First-principles data

[DFT-r2SCAN] orthorhombic osmium diboride, -1% biaxial strain in the (001) plane: total EPC strength λ = 0.452, electronic MFP λe (T = 300 K) = 7.615 nm; vs experiment: unstrained OsB2 (orthorhombic, Pmmn): electron–phonon coupling constant = 0.41 (ceramic, by McMillan's formula, heat capacity and Tc)
[DFT-PBEsol] YNi₂B₂C (yttrium nickel borocarbide) [#139], -2.4% biaxial strain in the (100) plane: total EPC strength λ = 0.419, electronic MFP λe (T = 300 K) = 5.798 nm
[DFT-r2SCAN] CuIrNi₂Al₄ [#25]: total EPC strength λ = 0.276, electronic MFP λe (T = 300 K) = 15.66 nm
[DFT-PBEsol] NbTiCN [#10], on the lattice of VTiCN: total EPC strength λ = 0.735, electronic MFP λe (T = 300 K) = 6.019 nm
[DFT-PBEsol] Nb₃Sb [#223], +2.4% biaxial strain in the (110) plane, other dimensions held: total EPC strength λ = 0.341, electronic MFP λe (T = 300 K) = 4.825 nm; vs experiment: unstrained Nb3Sb (A-15, Pm-3n): electron–phonon coupling constant = 0.3 (average over Fermi surface, heat capacity)
[DFT-r2SCAN] Ti₆ZnSn [#200]: total EPC strength λ = 0.585, electronic MFP λe (T = 300 K) = 2.082 nm
[DFT-r2SCAN] RuSi [P21/c], on the lattice of CoSi: total EPC strength λ = 0.290, electronic MFP λe (T = 300 K) = 9.550 nm
[DFT-r2SCAN] Ir2ZnGe [Fm-3m] (remark: doubtful): total EPC strength λ = 0.406